Calculated properties

According to HSE06 hybrid DFT, PbCdSTe (R3m) (+3% isotropic strain within the (0001) plane) has a calculated bandgap energy of 0.73 eV.

According to HSE06+D3, C19H14F6N2 (P-1) (at a pressure of 1.5 GPa) has a distance from C to its farthest first-shell neighbor of 1.505 Å and a volumetric strain of -9.629 %.

According to SevenNet-l3i5 (machine-learned potential), Ni2Ti3O8 (C2/m) has a shear modulus (VRH average) of 58.38 GPa, a polycrystalline Young's modulus (Hill) of 151.4 GPa, a Poisson's ratio (Voigt–Reuss–Hill average) of 0.296, a vL (polycrystal) of 6.665 km/s, a vt (polycrystal) of 3.584 km/s and an elastic Debye temperature θD of 536.8 K.

At the DFT (PBEsol) level, Co4Fe3Ni (P-4m2) shows a total magnetic moment per atom of 1.80 μ_B/atom.

According to HSE06 hybrid DFT, Au5Ag4Sb (P3m1) (at a pressure of 4 GPa) has a calculated bandgap energy of 0.00 eV.

At the DFT-LDA level, Hf4Ti2SiGe3 (Amm2) (uniaxial strain ∥ [100]: -1.2%) shows a mean density of states in a window of roughly ±0.2 eV centred on EF of 0.879 states/eV per atom.

At the DFT-LDA level, ScNi4As2 (P42/mnm) (remark: doubtful: it includes the strain energy of another functional's geometry) shows an enthalpy of formation of -0.63 eV/atom.

According to SCAN, Ba2CuO3 (Immm) (+3.6% isotropic strain within the (001) plane) has a mean density of states in a window of roughly ±0.2 eV centred on EF of 0.115 states/eV per atom, an energy difference ΔE with respect to the unstrained lattice of 18.46 meV per atom and an avg. in-plane stress (+ = tension) of 4.748 GPa.

At the DFT (PBEsol) level, CuS (cupric sulfide) (C2/m) shows an average volume per atom of 14.8 Å3/atom. Experiment gives CuS (P63/mmc) a volume of 17.04 Å³/atom (diffraction).

At the r2SCAN meta-GGA level, Ni3Si4 (C2/m) (-1.2% isotropic strain within the (010) plane) shows an average volume per atom of 12.3 Å3/atom.

According to PBEsol+DMFT, TiTa2NiAl8 (Fmmm) (Fmmm order with 80% unlike pairs) has a maximum long-time d-shell magnetic moment in the paramagnetic phase of 0.153 Bohr magnetons, a largest equal-time local magnetic moment of any d shell of 1.639 Bohr magnetons and a m*/m_band of 1.088.

According to SevenNet-l3i5 (machine-learned potential), MgLa3Ce3Sn (P-4m2) (+1% isotropic strain within the (110) plane) has an energy difference ΔE with respect to the unstrained lattice of 0.988 meV per atom and an avg. in-plane stress (+ = tension) of 0.509 GPa.

At the SevenNet-l3i5 (machine-learned potential) level, ScPd6Bi (P4/mmm) shows a bulk modulus B0 of 144 GPa.

At the r2SCAN meta-GGA level, InB6As3Sb4 (R3m) shows an enthalpy of formation of 0.22 eV/atom.

According to HSE06 hybrid DFT, BaMgC2N4 (R-3m) has an electron effective mass m* of 0.70 m_0.

At the HSE06 hybrid DFT level, PtTe2O6F2 (P-3) shows a calculated bandgap energy of 0.00 eV.